Calculated properties

Ba3 O8 Sb2 in R-3m, rhombohedral, biaxial ε∥ = +2.4%, (0001) plane; DSH; calculated direct gap Eg,dir 6.418 eV
Cd4S2SeTe in Cm; optB88-vdW (remark: doubtful: the gap is so narrow that the bands may be inverted); conduction-band effective mass 0.06 m_0
Bi1 Ga1 S3 in P2₁/m, monoclinic; DFT (LDA) (remark: doubtful: it includes the strain energy of another functional's geometry); E_form -0.55 eV atom⁻¹
LaPtGe3 in I4mm; AM05; E_form -0.80 eV atom⁻¹
Cs1 Mg2 Na1 P2 in P4mm, tetragonal; SCAN+rVV10; V/N 26.6 A^3/atom
V4CN3 in Cmm2; PET-OMat-S (machine-learned potential) (remark: without LO-TO splitting); highest optical phonon frequency at Γ 684 1/cm
Cs2Na2HgSb2 in R-3m; DFT (r2SCAN); V/N 45.1 A^3/atom
As1 C1 Ti2 in R-3m, rhombohedral; DFT-PBEsol; orientationally averaged ρλ figure of merit 9.108 10⁻¹⁶ Ω m²; in-plane ρλ product 7.575 10⁻¹⁶ Ω m²; E − E(P63/mmc) 98.23 meV atom⁻¹; Poisson's ratio νH in the Hill approximation 0.377; aggregate compressional wave velocity VP 6.352 km s⁻¹; isotropic aggregate VS 2.823 km s⁻¹
Ga1 Mg1 Pd1 in I4mm, tetragonal; MACE-MPA-0 (machine-learned potential); K0 75 GPa
Sn2SiSe6 in R-3, on the lattice of Sn2GeSe6; DFT (LDA); frequency of the lowest Γ-point optical mode (negative values denote imaginary frequencies) 60.92 1/cm
TiRuCoGa in F-43m, at 2 GPa; DFT-PBEsol (remark: without LO-TO splitting); highest optical phonon frequency at Γ 263 1/cm
As2 S3 in Pnma, orthorhombic; r2SCAN+D3(BJ); V/N 21.9 A^3/atom [experiment: As2 S3 (P21/c): volume = 23.14 Å³/atom (diffraction)]
Cd1 O2 Sr1 in R-3m, rhombohedral; DFT-PBEsol; C33 168.4 GPa; C44 42.02 GPa; Poisson's ratio νH in the Hill approximation 0.340; aggregate compressional wave velocity VP 5.073 km s⁻¹; isotropic aggregate VS 2.500 km s⁻¹; elastic-constant Debye temperature TD 341.5 K
Cu2 Ge1 Mg1 Se2 Te2 in Fmm2, orthorhombic; DFT-PBEsol; isotropic aggregate VS 1.982 km s⁻¹; elastic-constant Debye temperature TD 226.7 K
Cr1 Mo2 O6 V1 in R3, rhombohedral, pressurized to 8 GPa; DFT (r2SCAN); lattice parameter a 4.590 Å; cell length c 15.64 Å; mass per unit volume 6.824 g/cm³; nearest-neighbor distance averaged over all atoms 1.963 Å; minimum first-shell coordination distance d_min of Cr 1.949 Å; longest Cr bond length in the first coordination shell 2.028 Å
Sn4GeS5 in I4; hybrid DFT (HSE06); mass per unit volume 4.861 g/cm³; nearest-neighbor distance averaged over all atoms 2.656 Å; lattice parameter a 9.129 Å; cell length c 5.802 Å; ⟨dNN⟩ (S site, 6-fold coordination) 2.901 Å
Hg1 S4 Te2 Zn5 in R3, rhombohedral, shear strain of +1.5% between the [11-20] and [0001] directions; hybrid DFT (HSE06); calculated direct gap Eg,dir 1.528 eV; energy difference ΔE with respect to the unstrained lattice 0.374 meV atom⁻¹; τ_shear 0.336 GPa
N4 Ru1 Ti2 Zr1 in R3m, rhombohedral; DFT-PBEsol (remark: without LO-TO splitting); highest optical phonon frequency at Γ 689 1/cm
Mg2 Pb4 S3 Se3 in Cm, monoclinic; DFT-PBEsol; V/N 24.3 A^3/atom
Au4 In1 Ni1 in P4/mmm, tetragonal, constrained to the NiAu₄Ag lattice; SevenNet-l3i5 (machine-learned potential) (remark: without LO-TO splitting); highest optical phonon frequency at Γ 163 1/cm
As1 At3 in R-3, rhombohedral, pressurized to 3 GPa; rVV10; frequency of the lowest Γ-point optical mode (negative values denote imaginary frequencies) 36.83 1/cm
ordered Ta₀.₅Nb₀.₅Mo₃ in Amm2, orthorhombic; PET-OMAD-S (machine-learned potential); frequency of the lowest Γ-point optical mode (negative values denote imaginary frequencies) 146.4 1/cm
H1 I2 La1 in P6₃/mmc, hexagonal; rVV10; V/N 30.2 A^3/atom
Cl1 F2 K1 in C2/m, monoclinic; DFT-PBEsol; static relative permittivity 6.2
Cd2 Se1 Te2 Zn1 in C222, orthorhombic; optPBE-vdW; near-Fermi-level density of states (DOS, window half-width ≈ 0.2 eV) 0.032 states/eV per atom
ordered GaAs₀.₅Sb₀.₅ in P3m1, trigonal, pressurized to 8 GPa; WC; V/N 23.2 A^3/atom
As1 Ga3 In1 N1 P2 in Pmm2, orthorhombic, biaxial ε∥ = +3%, (001) plane; MACE-MPA-0 (machine-learned potential); energy difference ΔE with respect to the unstrained lattice 10.72 meV atom⁻¹; mean in-plane normal stress in the tension-positive convention 2.829 GPa
Al2Ga2GeAs2Se in C2; MACE-MPA-0+D3(BJ) (machine-learned potential); E_form -0.30 eV atom⁻¹
MgZn7S7Se in P3m1; Hartree-Fock; V/N 22.4 A^3/atom
Hg4 S1 Se2 Te1 in Pm, monoclinic; hybrid DFT (HSE06); E_form -0.27 eV atom⁻¹
SrZn5 in P6/mmm; DFT-PBEsol; frequency of the lowest Γ-point optical mode (negative values denote imaginary frequencies) 93.53 1/cm
ordered In₀.₂₅Al₀.₇₅As in I-42m, tetragonal; GW (G0W0 from r2SCAN); calculated band gap 2.19 eV